Benchmark for (NH4)2PO2NH2S (P-1)

### Volume
| source | value | notes |
|---|---|---|
| r2SCAN+rVV10 | 9.34 Å³/atom | calculated |
| experiment | 9.70 Å³/atom | diffraction |